First-principles data

formula; symmetry; case; method; calculated band gap [eV]; observed
monoclinic CaCdBr4; P2/m; -1.5% uniaxial strain parallel to [001]; PBE+D3(BJ); 3.04; -
TaNbO5; Pm; +2% uniaxial strain along [001], other dimensions held; DFT (PBE); 1.56; -
trigonal InB3N3P; P3m1; -; PBE+D3(BJ); 0.00; -
rhombohedral LaYCr2O6; R3; under 7.5 GPa; PBE0; 5.25; -
trigonal TiO2; P3_121; -; HSEsol; 4.96; TiO2 (phase not stated): band gap 3.2 eV (bulk)
orthorhombic Sc2GaN3; Immm; under 5 GPa; r2SCAN meta-GGA; 1.24; -
MgCd2; C2/m; +2% biaxial strain in the (001) plane, other dimensions held; DFT (PBEsol); 0.00; -
tetragonal Bi2OS2; P4/nmm; -; HSE06@PBE; 1.17; band gap 0.99 eV (tetragonal layered, CeOBiS2 type, powder, diffuse reflectance)